First-principles data

formula & symmetry & system & functional & result & experiment \\
\hline
MgGa$_{2}$SiAs$_{4}$ & Pmn2$_{1}$, No. 31 & - & HSE & theoretical direct gap E$_{g}$^dir 1.61 eV & - \\
CuAu$_{2}$TaSe$_{4}$ & P$\bar{4}$2m, No. 111 & temperature: 600, bands: hse06, carriers: electrons, doping: 19 & perturbation theory (r2SCAN) & high-frequency dielectric constant ε$_{∞}$ used in the AMSET calculation 7.2 & - \\
AlS & R$\bar{3}$m, No. 166 & - & optB86b-vdW & magnetic moment per atom 0.0 μB per atom & - \\
MoB$_{2}$S$_{4}$ & P3, No. 143 & - & MPB, on r2SCAN+rVV10 with the gap of HSE06 & smallest distance between the centers of two waveguides for 1310 nm light 1011 nm & - \\
YBO$_{3}$ & R$\bar{3}$c, No. 167 & - & r²SCAN & bulk modulus B 148 GPa & YBO3 (monoclinic pseudo-vaterite, C2/c): bulk modulus 164 GPa (high-pressure powder XRD) \\
Be$_{4}$GeSi & Cmmm, No. 65 & - & SCAN & ρ 2.58 g/cm3; N(E$_{F}$) 0.10 per eV per atom & - \\
CsZnAlAs$_{2}$ & I$\bar{4}$m2, No. 119 & temperature: 300 & r²SCAN & c-axis κ$_{lat}$ at 300 K from first-principles Boltzmann transport (r²SCAN) 1.31 W m⁻¹ K⁻¹ & - \\
Sc$_{3}$ReN$_{4}$ & Pm$\bar{3}$m, No. 221 & - & GGA-PBEsol & shear modulus G 152 GPa; Young's modulus of elasticity 381 GPa & - \\
Zn$_{4}$GaAl & P$\bar{3}$m1, No. 164 & - & r²SCAN & theoretical band gap 0.0 eV & - \\
AlZrO$_{2}$N & P6$_{3}$/mmc, No. 194 & - & HSE & ΔH$_{f}$ -2.6 eV/atom & - \\
InSbSe & P2/m, No. 10 & - & r2SCAN+rVV10 & magnetic moment per atom 0.0 μB per atom & - \\
ZnBeTe2 & P-4m2 & temperature: 300 & HSE & lattice thermal conductivity along the c axis at 300 K (BTE, HSE06) 18.01 W m⁻¹ K⁻¹; κ$_{L}$ enhancement of the isotopically pure crystal over natural abundance at 300 K in HSE06 9.6 % & - \\
Mg$_{2}$ScO$_{3}$ & P$\bar{3}$m1, No. 164 & - & r²SCAN & mean atomic volume 10 Å³ per atom & - \\
Ta9As & P4/nmm & - & r2SCAN+rVV10 & ρ 15.89 g/cm3; energy relative to competing phases 51 meV per atom; atomization energy per atom 7.93 eV/atom; N(E$_{F}$) 1.01 per eV per atom & - \\
ZnSiCO & R3m & - & r²SCAN & ΔH$_{f}$ -1.0 eV/atom & - \\
ZnGa$_{3}$ & Pm$\bar{3}$m, No. 221 & - & r²SCAN & magnetic moment per atom 0.0 μB per atom & - \\
Ca$_{4}$YAsS$_{4}$ & Immm, No. 71 & - & TASK & excess of the minimum direct energy gap over E$_{g}$ (DFT, TASK functional) 0.05 eV & - \\
Zr$_{3}$GaN & Pm$\bar{3}$m, No. 221 & - & r²SCAN & ΔH$_{f}$ -1.0 eV/atom & - \\
BaIr$_{2}$B$_{2}$ & I4/mmm, No. 139 & - & r²SCAN & intermediate-to-maximum principal plasma frequency ratio 1; planar-surface α$_{s}$ 61 %; visible light transmittance of a film 10 nm thick 40 %; −Re(ε)/Im(ε) at a wavelength of 633 nm 0.00; reflectance at 633 nm 33 %; reflectance difference between polarizations at 633 nm 12 points & - \\
RbPrZnS$_{3}$ & Pnma, No. 62 & - & r2SCAN+rVV10 & mean atomic volume 25 Å³ per atom & - \\
HfTi2B6 & P6/mmm & - & the Boltzmann equation for a metal (on r2SCAN's electron-phonon coupling, with PBEsol's spin-orbit correction) & electron λ$_{mfp}$ (300 K, r2SCAN, any SOC correction applied) 36.3 nm; resistivity due to phonon scattering at 300 K, calculated with the r2SCAN functional and any correction for spin-orbit interaction 7.30 micro-ohm cm; r2SCAN resistivity of a square wire of width 8 nm at 300 K, including any spin-orbit correction 29.1 micro-ohm cm; electron Drude lifetime τ$_{D}$ at T = 300 K from r2SCAN, with spin–orbit correction if any 46.4 fs; resistivity anisotropy ρ$_{max}$/ρ$_{min}$ (r2SCAN, with any spin-orbit correction) 1.41; phonon-limited resistivity at 300 K along the most conductive direction (r2SCAN, with any spin-orbit correction) 6.59 micro-ohm cm & - \\
ScHfNb2N4 & P-3m1 & - & r²SCAN & mean atomic volume 11 Å³ per atom & - \\
YGa & Cmcm & - & r²SCAN & shear modulus G 49 GPa; Young's modulus of elasticity 121 GPa & - \\
Ag2BeGeTe4 & I-4 & - & HSE06+D3 & theoretical band gap 1.1 eV & - \\